- zinc-blende GaP in F-43m, +1% uniaxial strain along [110]: r2SCAN (remark: without LO-TO splitting) ω_max(Γ) 362 1/cm; vs lab value: unstrained GaP (zinc blende, F-43m): highest zone-centre phonon 367 cm⁻¹ (Raman spectroscopy)
- InS in C2/m, no. 12: PBE (remark: doubtful: it includes the strain energy of another functional's geometry) ΔE (vs. P63/mmc phase) 31.73 meV per atom
- CaBaZr2O6 in Amm2, no. 38: r2SCAN theoretical energy band gap 3.92 eV
- GeSi2C2Sn in Cm, no. 8: PBEsol mean atomic volume 15.1 Å3/atom
- LaAgVO4 in P4/nmm, no. 129: PBE+U mean atomic volume 14.1 Å3/atom
- HfTiSi2O8 in I-4m2, no. 119, +1.2% isotropic strain within the (001) plane: PBE (remark: doubtful) energy difference ΔE with respect to the unstrained lattice 2.806 meV per atom
- InGa3Se4 in P3m1: r²SCAN+D3(BJ) lattice parameter a 3.816 Å, unit-cell edge length c 16.29 Å, crystal density 5.171 g cm⁻³, avg. NN distance r_NN 2.495 Å
- ordered Ga0.75Al0.25P in P3m1, no. 156, in the Ga3AlAs4 lattice: PBEsol hole effective mass m_h* harmonically averaged over directions 0.206 m_e